{"formula": "Ba3ICl5", "case": "nanosheet", "xc": "revPBE", "calculated minimum direct band gap [eV]": 5.133}
{"formula": "Bi2TaNbO8", "sg": "Pm", "case": "+3% uniaxial strain along [100], other dimensions held", "xc": "PBE0@PBE", "calculated minimum direct band gap [eV]": 4.844}
{"formula": "ScGa2BP4", "sg": "Pm", "xc": "LDA", "calculated minimum direct band gap [eV]": 0.857}
{"formula": "trigonal PbBr2", "sg": "P3m1, #156", "xc": "HSE03", "calculated minimum direct band gap [eV]": 3.186, "experiment": "PbBr2 (Pnma): band gap 4.1 eV (8 K, two-photon excitation spectroscopy)"}